DFT results

We ran DFT (r2SCAN) on tetragonal double perovskite barium yttrium tantalate (100) (11.8 Å thin film) and found that its computed band gap is 3.87 eV. Measurements on bulk Ba2YTaO6 (Fm-3m) find a band gap of 4.6 eV (powder, diffuse reflectance).
We ran RS-DDH on a neutral vacancy on the Ga sublattice (V(Ga)) in orthorhombic Ga₂TaSbO₈ (No. 65) (24-atom supercell) (remark: doubtful) and found that its computed widest gap near the Fermi level is 2.416 eV.
We ran DFT (PBEsol) on Sb substituting for Si in Fe6CoSi (P4/mmm) (1 in 4) and found that its lattice constant a is 3.977 Å, its lattice constant c is 5.598 Å, its mean distance from the doped site to its 8 nearest neighbours is 2.514 Å and its change in volume per atom is 2.687 %.
When a Hf dopant on a Ca site (Hf(Ca)) (site 1 of 3) in monoclinic Ca₆Si₂O (No. 14) (substitution level 1/24) is calculated with TM (remark: doubtful: it includes the strain energy of another functional's geometry), the substitution energy is 1.81 eV.
We ran DFT (r2SCAN) on a neutral N vacancy (site 3 of 3) in In3AlN3As (P3m1) (32-atom cell, from the pure elements) and found that its formation energy is 2.42 eV.
When a neutral Ru-on-Hf antisite (Ru(Hf)) in tetragonal HfRuNiSi₂ (No. 119) (25-atom simulation cell, with respect to the elemental phases) is calculated with DFT (PBEsol), the formation energy is 3.08 eV.
When tetragonal Y₃Au₂Ga (110) (No. 123) (10.0 Å thin film) is calculated with HISS, the work function is 3.53 eV.
We ran DFT (PBEsol) on Nb2TaV2Al (C2/m) and found that its formation energy is -0.06 eV/atom.
When a Se dopant on a Te site (Se(Te)) (site 1 of 2) in monoclinic SrCa₅Te₆ (No. 12) (substitution level 1/18) is calculated with r2SCAN+SOC (remark: doubtful: it includes the strain energy of another functional's geometry), the substitution energy is -0.61 eV.
We ran DFT (PBEsol) on tetragonal CaLa₂ThN₄ (100) (No. 139) (7.7 Å thin film) and found that its surface energy is 0.77 J/m2.
We ran hybrid DFT (HSE06) on monoclinic dysprosium niobate (No. 15) (remark: doubtful) and found that its electron effective mass is 1.42 m_e.
When orthorhombic BeZnSe₂ (110) (No. 31) (10.2 Å thin film) is calculated with DFT (PBEsol), the computed band gap is 1.69 eV.
When a Bi dopant on a Sn site (Bi(Sn)) in triclinic thallium tin trichloride (No. 2) (substitution level 1/6) is calculated with rVV10, the net spin moment of the cell is 1 μB and the largest spin moment on one atom is 0.310 μB.
We ran GW (G0W0 from r2SCAN) on triclinic CsSe₃ (No. 2) and found that its computed band gap is 2.49 eV.
We ran hybrid DFT (HSE06) on orthorhombic SrMgZn₂F₈ (010) (No. 65) (7.0 Å thin film) and found that its mean distance to the nearest neighbour is 2.011 Å, its distance between the film's outermost nuclei is 6.340 Å and its shortest distance between two atoms is 1.896 Å.
We ran DFT (LDA) on orthorhombic silver thioarsenate (100) (No. 31) (3.9 Å thin film) (remark: doubtful: it includes the strain energy of another functional's geometry) and found that its surface energy is 0.53 J/m2.
We ran OFR2 on Ba2MgAg3Sn4 (C222) and found that its density of states within about 0.4 eV of the Fermi level is 0.426 states/eV per atom.
When a neutral native Sn interstitial (Snᵢ) in triclinic Sn₃Ge₂Se₁₀ (No. 2) (30-atom simulation cell, with respect to the elemental phases) is calculated with rVV10, the formation energy is -0.65 eV.
When the (001) surface of Bi3GaO6 (P21/c) (16.2 Å film) is calculated with DFT (PBEsol) (remark: doubtful: the cells may differ in a second way, such as a distortion that only some of them made, so their differences needn't come from the stated change), the electron affinity is 2.97 eV.
We ran DFT (PBEsol) on tetragonal SrHfIr₂Al (100) (No. 119) (12.7 Å thin film) and found that its work function is 3.66 eV.
We ran DFT (r2SCAN) on hexagonal CrNi₅ (101̄0) (No. 189) (14.7 Å thin film) and found that its density of states within about 0.2 eV of the Fermi level is 0.967 states/eV per atom, its spin polarisation near the Fermi level is -29.83 % and its largest spin moment on one atom is 2.714 μB.
When tetragonal Ra₂ZrO₄ (001) (No. 139) (13.8 Å thin film) is calculated with DFT (r2SCAN), the computed smallest direct gap is 3.181 eV.
We ran PET-MAD-S 1.6 (machine-learned potential) on monoclinic In₅GaP₂Sb₄ (No. 8) and found that its volume is 30.6 Å³/atom.
We ran DFT (LDA) on monoclinic Zr₂TiTe₆ (No. 12) and found that its computed band gap is 0.00 eV.